[PET-MAD-S 1.6 (machine-learned potential)] CaCdCu4 [F-43m]: formation energy from the elements = -0.14 eV atom⁻¹
[r2SCAN] AgBa2Sb [R3m]: formation energy from the elements = -0.73 eV atom⁻¹
[PBEsol] Al2Re3Si4 [C2]: formation energy from the elements = -0.39 eV atom⁻¹
[MACE-MPA-0 (machine-learned potential)] Pb2SeSn2Te3 [R-3m]: formation energy from the elements = -0.39 eV atom⁻¹
[HSE06] N6Nb3Ta2Ti [P3m1]: formation energy from the elements = -1.32 eV atom⁻¹
[PET-OMat-S (machine-learned potential)] BaSr3Zn2 [P4mm]: formation energy from the elements = -0.14 eV atom⁻¹
[PBEsol] CdH6RuSr [R3m]: formation energy from the elements = -0.34 eV atom⁻¹
[PBEsol] Br2Cl2I4K3Rb [P1]: formation energy from the elements = -1.37 eV atom⁻¹
[HSE06] LaNiPtZn [R3m]: formation energy from the elements = -0.72 eV atom⁻¹
[PET-MAD-S 1.6 (machine-learned potential)] Au2CsF3 [Immm]: formation energy from the elements = -1.26 eV atom⁻¹
[RPA@r2SCAN] BCa2Ir [R3m]: formation energy from the elements = -0.34 eV atom⁻¹
[r2SCAN+SOC] VMoGe4 [C2/m]: formation energy from the elements = -0.09 eV atom⁻¹
[MACE-MPA-0 (machine-learned potential)] O2P2Te [I4/mmm]: formation energy from the elements = -0.22 eV atom⁻¹
[r2SCAN] Al2GaGeSr [Imm2]: formation energy from the elements = -0.34 eV atom⁻¹
[r2SCAN] LuInSe2 [Amm2]: formation energy from the elements = -1.25 eV atom⁻¹
[r2SCAN+rVV10] CaCo2SbSi [I4mm]: formation energy from the elements = -0.42 eV atom⁻¹
[PBEsol] chromium diboride [R-3m]: formation energy from the elements = -0.46 eV atom⁻¹; vs experiment: CrB2 (P6/mmm): formation enthalpy -119.4 kJ/mol (298 K, solute-solvent drop calorimetry)
[rVV10] Au2Br3Cl [Pm]: formation energy from the elements = -0.35 eV atom⁻¹
[r2SCAN+D3(BJ)] AgLiO4S [I-4]: formation energy from the elements = -1.52 eV atom⁻¹
[HSE06] CaPd5Si [P4/mmm] (remark: doubtful: it includes the strain energy of another functional's geometry): formation energy from the elements = -0.78 eV atom⁻¹
[r2SCAN] GaZr5 [Cmmm]: formation energy from the elements = -0.21 eV atom⁻¹
[N12] GaTi2 [I4/mmm]: formation energy from the elements = -0.41 eV atom⁻¹; vs experiment: GaTi2 (P63/mmc): formation enthalpy -117 kJ/mol (powder, 298 K, direct synthesis calorimetry)
[HSE06] CaCu3Ge [P4mm]: formation energy from the elements = -0.21 eV atom⁻¹
[HSE06] AgGa2Hf3 [P4/mmm]: formation energy from the elements = -0.26 eV atom⁻¹